DFT results

We ran hybrid DFT (HSE06) on monoclinic Ge₂InSbTe₅ in #8 (with the lattice vectors of Ge₂BiSbTe₅) and found that its theoretical bandgap is 0.48 eV.
We ran DFT (PBE) on MnTe in P63/mmc (-1.5% biaxial strain in the (0001) plane) (remark: doubtful: the result may owe much to the strain of another method's geometry) and found that its theoretical bandgap is 0.00 eV. In the lab, MnTe (P63/mmc) shows a band gap of 1.3 eV (roughly, an indirect gap, at liquid-helium temperature, on a bulk sample).
We ran DFT (PBEsol) on an ultrathin sheet of Ga₂SeTe₂ and found that its theoretical bandgap is 0.00 eV.
When an ultrathin sheet of WMoS₄ (biaxially strained in plane by +4%) is calculated with HSE06@PBE, the theoretical bandgap is 1.39 eV.
When CaF2-type cobalt disilicide (uniaxially strained by +2% along [111]) is calculated with DFT (r2SCAN), the theoretical bandgap is 0.00 eV.
We ran DFT-LDA on orthorhombic CdAl₂Bi₂ in #65 and found that its theoretical bandgap is 0.00 eV.
We ran DFT (PBEsol) on tetragonal Ag₃In₄ in #139 (+3% (001) biaxial strain) and found that its theoretical bandgap is 0.00 eV.
We ran HSE06@PBE on orthorhombic W₂MoO₉ in #65 and found that its theoretical bandgap is 1.89 eV.
We ran WC on tetragonal ScAlN₂ in #123 (uniaxially strained by -1% along [100]) and found that its theoretical bandgap is 0.56 eV.
When orthorhombic Cu₃AsS₄ (+1.6% (001) biaxial strain) is calculated with PBEsol+D3(BJ), the theoretical bandgap is 0.00 eV. As measured, unstrained Cu3AsS4 (Pmn21) has a band gap of 1.24 eV.
We ran PBE+D3(BJ) on trigonal PbGeP₂ in #156 (-1.2% (0001) biaxial strain) and found that its theoretical bandgap is 0.00 eV.
We ran PBE+D3(BJ) on trigonal Mo₄S₅SeTe₂ in #156 (at p = 2 GPa) and found that its theoretical bandgap is 0.00 eV.